Compound & Symmetry & Case & Method & Remark & Result & experiment \\
\hline
trigonal Pb2CoSe2Te & No. 156 & - & MACE-MPA-0 (machine-learned potential) & - & minimum optical phonon frequency ω_min at the Γ point (imaginary modes negative) 29.97 1/cm & - \\
L10 NiFe & P4/mmm & -1.5% uniaxial strain along [001] & DFT (PBE) & without LO-TO splitting & maximum zone-center phonon frequency (no LO-TO splitting) 293 1/cm & - \\
Pt5Ni3Ge2Si6 & Pm & - & AM05 & doubtful: it includes the strain energy of another functional's geometry & formation energy from the elements -0.6 eV/atom & - \\
zinc-blende AlP & No. 216 & - & GLLB-SC & - & calculated direct gap E_g,dir 4.740 eV & smallest direct gap 3.6 eV (298 K) \\
Al2NP & P3m1 & - & DFT-LDA & doubtful & C44 50.67 GPa; Hill-averaged Poisson ratio 0.340; theoretical Vickers hardness (H_v, empirical model) 6.404 GPa; longitudinal wave speed c_L in a polycrystal 7.902 km/s; isotropic aggregate V_S 3.895 km/s; Debye temperature from elastic constants 531.6 K & - \\
rhombohedral Sn3SSe5 & No. 146 & ε_biax = +1.5% in the (0001) plane, all other strains zero & PBE+D3 & - & calculated band gap 0.4 eV & unstrained Sn3SSe5 (alloy, P-3m1): optical gap 1.41 eV (300 K, piezoreflectance) \\
antifluorite Na2Se & - & uniaxial [001] strain of -2% & DFT (PBE) & - & energy relative to the unstrained structure 1.529 meV/atom; uniaxial stress (tension positive) -0.763 GPa & - \\
CoMnSb & I-4m2 & - & DFT (PBEsol) & not the ground state & formation energy from the elements 0.0 eV/atom & - \\
wurtzite InSb & - & - & DFT (PBE) & doubtful & shear modulus (VRH average) 18.53 GPa; aggregate Young's modulus Y (VRH) 47.55 GPa; C11 63.16 GPa; C12 27.20 GPa; C13 18.10 GPa; C33 75.30 GPa & InSb (F-43m): shear modulus 23 GPa (isotropic average); InSb (zincblende, F-43m): Young's modulus 61.9 GPa (isotropic polycrystal average) \\
orthorhombic RbYOSe & No. 25 & - & HSEsol & - & calculated direct gap E_g,dir 1.589 eV & - \\
orthorhombic Pb3ZrNb2O9 & No. 65 & - & DFT-LDA & - & average DOS within approximately ±0.4 eV of the Fermi level 0.326 states/eV per atom & - \\
Mo2SeS3 & - & sheet, +1.6% uniaxial strain along a shortest lattice vector, other dimensions held & DFT (PBE) & - & electron effective mass m* 0.46 m_0 & - \\
Ru2Si & P63/mmc & at 3 GPa & DFT (PBE) & - & lattice constant a 4.173 angstrom; lattice constant c 5.288 angstrom; density ρ 9.588 g/cm^3; nearest-neighbor distance averaged over all atoms 2.488 angstrom; first-shell ⟨d⟩ at the Ru site 2.676 angstrom & Ru2Si (Pnma) at ambient pressure: density 9.749 g/cm³ (X-ray) \\
CdPbTe2 & R3m & - & LAK & - & calculated direct gap E_g,dir 1.605 eV & - \\
hexagonal K6SbBi & No. 187 & - & r2SCAN meta-GGA & doubtful & reciprocal of the direction-averaged inverse hole effective mass 1.284 m_0 & - \\
GeSiCSn & P3m1 & +2.4% uniaxial strain along [0001] & DFT (PBEsol) & - & average Poisson strain -0.310 % & - \\